ordered Mg0.5Cd0.25Zn0.25O(0 1 0) (space group No. 38), 12.0 Å thick film
functional: DFT-PBE
γ_surf: 0.90 J/m2

B2 LuIr (space group Pm-3m), neutral Lu vacancy, 32-atom cell, Ir-rich
functional: SevenNet-l3i5 (machine-learned potential)
formation enthalpy: 1.90 eV

intermetallic Ni4AuCuSn2 (space group No. 166), neutral Ni monovacancy (V_Ni) (next to 1 Au, 3 Cu, 6 Ni and 4 Sn), 32 atoms per supercell, pure elements as reference
functional: DFT-PBEsol
formation enthalpy: 0.07 eV

layered LiTiO2(11-20), 4.3 Å thick film
functional: DFT-PBEsol
workfunction: 2.93 eV

AuCuSb2, (10-10) film, about 11 Å thick, with Pb for the outermost Sb
functional: DFT (LDA)
workfunction: 3.93 eV

L12 Fe3Pt(1 1 1), 6.5 Å thick film
functional: DFT-PBE
electronic DOS in a window of about ±0.2 eV centered on the Fermi energy: 1.376 states/eV per atom
spin polarization around the Fermi energy: -67.42 %
largest single-site spin moment (m_max): 2.876 Bohr magnetons

K2NaCoF6 (space group F-43m)
functional: DFT-PBEsol
formation enthalpy: -2.31 eV per atom

HfZrO4 (space group P-4m2), Cu substituting for Zr, 1 in 4
functional: SevenNet-0 (machine-learned potential)
substitutional energy: 10.77 eV

ordered Hf0.5Zr0.5SSe (space group No. 5)
functional: DFT-PBEsol
me*: 1.05 m₀

gallium arsenide GaAs (space group No. 166), (0001) slab, 13.3 Å thick film
functional: WC
remark: doubtful: it includes the strain energy of another functional's geometry
γ_surf: 1.20 J/m2
observed: GaAs (zinc-blende, F-43m): surface energy 0.86 J/m² ((110) face)

copper rhodium oxide CuRh2O4 (space group No. 227)
functional: DFT-PBEsol
remark: doubtful
electronic DOS in a window of about ±0.4 eV centered on the Fermi energy: 0.643 states/eV per atom
spin polarization around the Fermi energy: -27.70 %

β-CsCrCl3
functional: DFT-PBE
remark: not the ground state
largest single-site spin moment (m_max): 3.782 Bohr magnetons
observed: CsCrCl3 (phase not stated): ordered moment 3.2 μB (for Cr, neutron diffraction)

CdCuGeO4 (space group No. 26)
functional: mBJ
net magnetization: 0.14 Bohr magnetons per atom

PbO (space group Pmn21), sheet, 3 layers
functional: DFT (LDA)
calculated minimum direct energy gap: 1.882 eV
observed: bulk PbO (P4/nmm): smallest direct gap 2.84 eV (300 K, optical absorption)

ordered Hf0.5Zr0.5SeTe (space group No. 156)
functional: optB88-vdW
electronic DOS in a window of about ±0.4 eV centered on the Fermi energy: 0.181 states/eV per atom

YScAlInN4 (space group No. 25)
functional: DFT (LDA)
formation enthalpy: -1.30 eV per atom

gallium aluminum phosphide Ga2AlP3 (space group No. 156), neutral Ga monovacancy (V_Ga) (site 1 of 2), 24 atoms per supercell
functional: hybrid DFT (HSE06)
remark: doubtful: the moment doesn't fit the electron count, so bands are partly filled on this k-mesh
calculated largest energy gap near the Fermi level: 1.165 eV
calculated HOMO-LUMO gap: 0.000 eV
total spin magnetic moment of the cell: 1.5 Bohr magnetons
largest single-site spin moment (m_max): 0.232 Bohr magnetons

zinc selenide ZnSe (space group No. 129), 2D sheet, 2-layer-thick film
functional: PBE+D3(BJ)
nearest-neighbor distance averaged over all atoms: 2.519 Å
distance between the outermost atomic planes: 8.335 Å
average layer-to-layer distance: 5.319 Å

Tl2SiF6 (space group Fm-3m), neutral Tl vacancy, 36-atom cell
functional: DFT-PBEsol
calculated largest energy gap near the Fermi level: 4.633 eV
calculated HOMO-LUMO gap: 0.024 eV

cadmium zinc sulfide CdZn5S6 (space group No. 156)
functional: SevenNet-0 (machine-learned potential)
bulk modulus K: 66 GPa

gold gallium oxide AuGaO3 (space group No. 9), (0 1 0) slab, 12.5 Å thick film
functional: PBE+D3(BJ)
remark: doubtful: it includes the strain energy of another functional's geometry
γ_surf: 0.80 J/m2

Ti2C (space group Fd-3m)
functional: DFT-PBEsol
electronic DOS in a window of about ±0.4 eV centered on the Fermi energy: 0.520 states/eV per atom

rhombohedral MoS2, 2D sheet, 5-layer-thick film
functional: DFT-PBE
calculated VBM–CBM gap: 0.82 eV

osbornite (TiN), (1 1 0) slab, 5.9 Å thick film
functional: DFT-PBEsol
workfunction: 3.35 eV
observed: TiN (Fm-3m): work function 3.75 eV

GaBAs2 (space group No. 160)
functional: DFT-PBEsol
lattice constant a: 3.690 Å
c: 18.48 Å
ρ_calc: 5.266 g/cm3
nearest-neighbor distance averaged over all atoms: 2.177 Å
shortest interatomic distance: 2.064 Å

intermetallic MoFeCuMg(1 1 0) (space group No. 99), 7.5 Å thick film
functional: RPBE
electronic DOS in a window of about ±0.2 eV centered on the Fermi energy: 0.735 states/eV per atom
spin polarization around the Fermi energy: -26.14 %
largest single-site spin moment (m_max): 2.652 Bohr magnetons

ordered Zr0.75Ti0.25O2 (space group No. 121), neutral Li interstitial (Li_i), 24 atoms per supercell
functional: DFT-PBE
largest single-site spin moment (m_max): 0.439 Bohr magnetons

zinc-blende Si0.5Ge0.5(1 1 0), H-terminated 9.8 Å slab
functional: rSCAN
ionisation energy: 4.70 eV

GeSi2N4 (space group No. 74), neutral Ge monovacancy (V_Ge), 56 atoms per supercell
functional: DFT (LDA)
remark: doubtful: the moment doesn't fit the electron count, so bands are partly filled on this k-mesh
calculated largest energy gap near the Fermi level: 1.402 eV
calculated HOMO-LUMO gap: 0.000 eV

intermetallic PtAl2(1 0 0) (space group No. 140), 12.2 Å thick film
functional: DFT (r2SCAN)
γ_surf: 1.49 J/m2

lanthanum lutetium rhodium boride LaLuRh6B4 (space group No. 191)
functional: DFT (r2SCAN)
electronic DOS in a window of about ±0.4 eV centered on the Fermi energy: 0.346 states/eV per atom

CsCl-type CoAl(1 1 0), 6.0 Å thick film
functional: DFT-PBEsol
electronic DOS in a window of about ±0.2 eV centered on the Fermi energy: 0.861 states/eV per atom